Calculated properties

crystal; space group; system; method; remark; highest-frequency Γ mode without LO–TO splitting [1/cm]; experimental value
Mg2Zn3S3Te2; R3m; -1% uniaxial strain along [1-100]; r2SCAN meta-GGA; without LO-TO splitting; 368; -
Ag2HgSiOTe3; Cm; -; r2SCAN meta-GGA; without LO-TO splitting; 981; -
Ca3PdAs4; Immm; constrained to the Sr3PdAs4 lattice; HSE06 hybrid DFT; without LO-TO splitting; 232; -
LiCdPS4; I-4; -; DFT (PBEsol); without LO-TO splitting; 546; -
ordered AlAs0.25Sb0.75; Amm2; under 3 GPa; DFT (PBEsol); without LO-TO splitting; 364; -
CuPtF6; R-3; uniaxial strain ∥ [0001]: +2%; SevenNet-0 (machine-learned potential); without LO-TO splitting; 514; -
Sc2InN3; P-3m1; uniaxial strain ∥ [0001]: +1%; DFT (PBEsol); without LO-TO splitting; 611; -
bismuth trisulfide; R-3c; uniaxial strain ∥ [0001]: +1.6%; DFT (PBEsol); without LO-TO splitting; 284; -
BaCaPd2O6; Amm2; -; SevenNet-l3i5+D3(BJ) (machine-learned potential); without LO-TO splitting; 577; -
Rb2WOCl5; I4mm; +1.5% uniaxial strain along [001], other dimensions held; r2SCAN meta-GGA; without LO-TO splitting; 970; -
NaO3; P21; +0.5% uniaxial strain along [001]; r2SCAN meta-GGA; "doubtful: the differences between the cells may be largely numerical noise or rounding; without LO-TO splitting"; 1083; -
Sc4S; R-3m; -; r2SCAN meta-GGA; without LO-TO splitting; 341; -
Ga3AlSbN3; Pm; -; DFT (PBEsol); without LO-TO splitting; 774; -
Ti5Ru; Cmmm; -; r2SCAN meta-GGA; without LO-TO splitting; 264; -
ordered Cd0.6Hg0.4Te; I-4m2; -; r2SCAN meta-GGA; without LO-TO splitting; 155; -
copper indium oxide; Pna2_1; -; DFT (PBEsol); without LO-TO splitting; 603; CuInO2 (3-layer polytype, R-3m): highest zone-centre phonon = 678 cm⁻¹ (powder, Raman)
vanadia; P-1; uniaxial strain ∥ [100]: -2%; HSE06+D3(BJ); without LO-TO splitting; 1092; unstrained V2O5 (Pmmn): highest zone-centre phonon = 992 cm⁻¹ (Raman spectroscopy)
RuRhPt2; P4/mmm; -; BEEF-vdW; without LO-TO splitting; 200; -
CaZnSi; P6_3/mmc; -; MACE-MPA-0 (machine-learned potential); without LO-TO splitting; 276; -
Ga4BSb5; I-4; -; PET-MAD-S 1.6 (machine-learned potential); without LO-TO splitting; 495; -
ordered In0.5Al0.5P; P-4m2; -; r2SCAN meta-GGA; without LO-TO splitting; 414; -
ordered RbCuS0.5Se0.5; Amm2; -; r²SCAN+D3(BJ)-ATM; without LO-TO splitting; 409; -
Ba3La4O9; R32; -; DFT (PBEsol); without LO-TO splitting; 588; -
ScCdPt4; F-43m; -; r2SCAN meta-GGA; without LO-TO splitting; 264; -
CsRbSn2O3; R-3m; (10-10) biaxial strain, ε_∥ = -2.4%, ε_⊥ = 0; HISS; without LO-TO splitting; 750; -
BeZnS2; Pmn21; -; PET-OMAD-S (machine-learned potential); without LO-TO splitting; 584; -
BiSI; P21/m; -; vdW-DF-C09; without LO-TO splitting; 248; BiSI (Pnma): highest zone-centre phonon = 284 cm⁻¹ (film, Raman)
ordered Cd0.5Zn0.5Se0.75Te0.25; Pm; +2.25% shear, axes [001] and [010]; Stillinger-Weber (force field); without LO-TO splitting; 307; -
Ca2LaTaO6; R-3; at 10 GPa; DFT (PBEsol); without LO-TO splitting; 806; -
ordered Cs0.75Rb1.25Se; Pm; constrained to the Cs3Rb5Te4 lattice; PET-OMAD-S (machine-learned potential); without LO-TO splitting; 100; -
Ba2IrZnO6; Fm-3m; under 12 GPa; HSE06 hybrid DFT; "not the ground state; without LO-TO splitting"; 837; -
CsKAuAs; P2_1/m; under 2 GPa; DFT (PBEsol); without LO-TO splitting; 222; -